Simulation summary

TaMoSSe3 in P3m1 by DFT (LDA) → DOS near EF (about ±0.2 eV) 0.450 states/eV per atom
niobium tungsten chromium nitride (Nb2WCrN4) in Fmm2, No. 42 by LAK → DOS near EF (about ±0.4 eV) 0.228 states/eV per atom, spin polarisation near the Fermi level 65.49 %, largest local magnetic moment (spin contribution) 2.370 μ_B
HoNi2Zn intermetallic in Pnma, No. 62 by DFT-PBE → cell volume per atom 16 Å³ per atom
Sr2ScTaO6 in C2/c, +1% biaxial strain in the (001) plane by DFT-PBEsol → longest Sc–X distance (X = first-shell neighbor) 2.109 angstrom, (001) out-of-plane strain -0.835 %
AsI3 in R-3, at 1.5 GPa by PBEsol+D3 → CBM effective mass 0.41 m_e
silver telluride (Ag2Te) in Cmce, No. 64 by PET-OMAD-S (machine-learned potential) → cell volume per atom 23 Å³ per atom [experiment: Ag2Te (P21/c): volume = 22.61 Å³/atom (diffraction)]
CdZnSe2 in R-3m by DFT-PBEsol → cell volume per atom 20 Å³ per atom
wurtzite BN by DFT (LDA) → elastic stiffness coefficient c33 1109 GPa, elastic stiffness coefficient c44 351.9 GPa, Poisson's ratio (Hill) 0.123, Vickers hardness predicted by an empirical model 62.09 GPa, speed of sound (longitudinal, polycrystalline) 16.40 km/s, shear sound speed (polycrystalline) 10.75 km/s [experiment: Knoop hardness = 3400 kgf/mm² (wurtzite), longitudinal speed of sound = 16000 m/s, or 16 km/s (wurtzite, orientational average, inelastic X-ray scattering), transverse speed of sound = 11450 m/s (wurtzite, orientational average, inelastic X-ray scattering); BN (cubic, F-43m): Poisson's ratio = 0.15]